First-principles data

According to r2SCAN, monoclinic CdHgZn$_2$Te$_4$ [Cm] ((001) biaxial strain, ε = +0.5%) has a volume per atom of 32.0 Å³/atom.
At the HSE06 level, monoclinic Ba$_2$Cu$_2$Cd$_2$S$_5$ [C2/m] shows a volume per atom of 23.4 Å³/atom.
At the AM05 level, rhombohedral PbHg$_6$Te$_7$ [R3m] shows a volume per atom of 36.8 Å³/atom.
At the PBEsol level, monoclinic Rh$_3$PtCu$_4$ [P2/m] (under 4 GPa pressure) shows a volume per atom of 12.6 Å³/atom.
According to PBEsol, orthorhombic InAl$_3$AsSb$_3$ [Pmm2] has a volume per atom of 28.8 Å³/atom.
At the PBEsol level, monoclinic NbWAl$_6$ [C2/m] shows a volume per atom of 15.3 Å³/atom.
At the MACE-MPA-0 (machine-learned potential) level, monoclinic Ga$_2$ScAl$_3$N$_4$P$_2$ [Cm] ((001) biaxial strain, ε = +2%) shows a volume per atom of 15.1 Å³/atom.
According to MACE-MPA-0 (machine-learned potential), hexagonal Y$_3$NiZn$_2$Al$_3$ [P$\bar{6}$2m] has a volume per atom of 19.9 Å³/atom.
At the PBEsol level, SbAl4PAs4 [Imm2] (at 6 GPa) shows a volume per atom of 22.3 Å³/atom.
According to PBEsol, SrPbHfNbO6 [P4/nmm] has a volume per atom of 13.4 Å³/atom.
According to r2SCAN, n = 3 Ruddlesden–Popper Sr$_4$Ti$_3$O$_{10}$ (under 12 GPa pressure) has a volume per atom of 11.9 Å³/atom.
According to PET-OMAD-S+D3(BJ) (machine-learned potential), triclinic C$_{40}$H$_{60}$N$_2$O$_6$ [P$\bar{1}$] (under 1 GPa pressure) has a volume per atom of 7.2 Å³/atom. In experiments on C40H60N2O6 (P-1) at ambient pressure, the volume is 8.25 Å³/atom (120 K, diffraction).
At the r2SCAN level, CaNiSn [P4/nmm] (+1% uniaxial strain along [001]) shows a volume per atom of 22.6 Å³/atom.
At the OFR2 level, orthorhombic Mg$_3$TeSe$_2$ [Immm] ((010) biaxial strain, ε = -1%) shows a volume per atom of 21.5 Å³/atom.
At the PET-OMAD-S (machine-learned potential) level, triclinic Sc$_4$CSeS$_2$ [P$\bar{1}$] shows a volume per atom of 16.6 Å³/atom.
According to r2SCAN, AcCd2BiO6 [R3] (-2.4% biaxial strain in the (0001) plane) has a volume per atom of 15.1 Å³/atom.